ScCdInO4 in R3m | LDA | formation energy per atom: -2.34 eV per atom
Al3Ag in Pm-3m | PBE (remark: doubtful) | DOS near E_F (about ±0.4 eV): 0.397 states/eV per atom
InGaSe2 in P63mc | r2SCAN+D3(BJ) | computed VBM–CBM gap: 0.83 eV
Li9Al4 in P-1, (100) face, film thickness 8.7 Å | LDA | electron work function: 3.24 eV
rutile TiO2 in P42/mnm, (001) surface, 7.4 Å film | PBE (remark: doubtful: it includes the strain energy of another functional's geometry) | specific surface energy: 1.56 J/m2 [experiment: TiO2 (rutile, P42/mnm): mean surface energy 2.2 J/m² (surface enthalpy)]
TaWMoN3 in R3 | PBE | DOS near E_F (about ±0.4 eV): 0.498 states/eV per atom
Ge3BrI5 in P3m1 | rVV10 | K_0: 20 GPa
Cd6ZnHgSe8 in P1 | r²SCAN | formation energy per atom: -0.69 eV per atom
rutile RuO2, (100) face, film thickness 8.9 Å | PBEsol | mean nearest-neighbor separation: 1.911 Å | distance between the top and bottom atomic planes of the slab: 8.637 Å | shortest interatomic distance d_min: 1.890 Å
AlBN2 in P3m1, (11-20) surface, 7.1 Å film | PBE | E_vac − E_VBM: 4.93 eV
Li3Sb in Fm-3m, (110) face, film thickness 4.6 Å | HSE06@PBE | computed lowest direct bandgap: 1.027 eV [experiment: Li3Sb (Fm-3m): smallest direct gap 3.1 eV (film, optical)]
In2TeSe in P3m1, 2D sheet, 3-layer | SCAN (remark: doubtful) | E_vac − E_VBM: 5.58 eV